ordered Sn$_{0.5}$Ge$_{0.5}$Te, freestanding sheet
functional: revPBE
remark: doubtful
electron affinity: 3.27 eV

Lu2O2Se (space group P-3m1)
functional: DFT-PBEsol
volume: 15.9 Å³ per atom

hexagonal Sc$_{2}$GaAlO$_{6}$ (space group P-6m2), +2.4% [11-20] uniaxial strain
functional: DFT-PBEsol
volume: 10.7 Å³ per atom

trigonal Co$_{2}$RuSi$_{6}$ (space group P-3m1)
functional: PET-OMat-S (machine-learned potential)
volume: 13.6 Å³ per atom

α-Sn (space group Fd-3m), -1.5% biaxial strain in the (001) plane
functional: DFT (LDA)
volume: 33.8 Å³ per atom
lab value: unstrained Sn (Fd-3m): volume = 34.19 Å³/atom (diffraction)

Sb4Se3Te3 (space group Pmn21)
functional: PBE+D3
hole mass (harmonic mean over directions): 0.799 m_e

silver subfluoride (Ag2F) (space group P-3m1)
functional: SevenNet-0 (machine-learned potential)
volume: 15.6 Å³ per atom
lab value: volume = 14.56 Å³/atom (diffraction)

ZrO2 (space group Pca21), +1.2% uniaxial strain along [100]
functional: DFT-PBEsol
calculated band gap: 3.84 eV
lab value: unstrained ZrO2 (phase not stated): band gap = 5.7 eV (approximate)

Al2ScInN4 (space group R3m)
functional: DFT-PBEsol
calculated smallest direct gap: 2.363 eV

tetragonal Fe$_{3}$CoPtNi (space group P4mm)
functional: SevenNet-l3i5 (machine-learned potential)
lowest optical phonon at the zone centre (negative if imaginary): 101.0 cm⁻¹

matlockite-type BaFCl (space group P4/nmm), at 1 GPa
functional: PBEsol+D3
mean electron effective mass: 0.57 electron masses

trigonal TiHfS$_{2}$Se$_{2}$ (space group P3m1)
functional: hybrid DFT (HSE06)
remark: doubtful: the step to a band edge, which was taken from another method's bands, may not hold here
calculated smallest direct gap: 0.815 eV

trigonal In$_{3}$Ga$_{2}$Al$_{3}$N$_{8}$ (space group P3m1), +1.2% [11-20] uniaxial strain
functional: DFT-PBEsol
calculated band gap: 0.56 eV

hexagonal BaSrMn$_{2}$O$_{6}$ (space group P-6m2), +2.4% [1-100] uniaxial strain
functional: LDA+U
remark: not the ground state
net magnetic moment: 0.60 μB per atom

cubic CsKTeCl$_{6}$ (space group F-43m), -2% [110] uniaxial strain
functional: HSE06@PBE
calculated smallest direct gap: 3.628 eV

CdI2-type PtO$_{2}$
functional: PBE+D3(BJ)
remark: without LO-TO splitting
highest zone-center phonon frequency: 559 cm⁻¹
lab value: highest zone-centre phonon = 560 cm⁻¹ (α, Eg, highest of Raman-active modes only, Raman scattering)